DFT results

cadmium arsenide (CdAs) (Pbca) | PET-OMAD-S (machine-learned potential) | mean atomic volume: 23.3 A^3/atom
MoP (P3m1), neutral O interstitial, under +1.2% of biaxial strain in the (0001) plane, 36-atom cell | PBEsol | maximum change in position of a host atom: 0.129 Å
Ge$_5$SiP$_6$ (Cm), freestanding sheet, thickness of 2 layers | PBE0@PBE | calculated direct band gap: 2.107 eV
beta-gallium telluride | PBE+D3(BJ) | mean atomic volume: 29.9 A^3/atom [lab value: GaTe (C2/m): volume = 29.94 Å³/atom (diffraction)]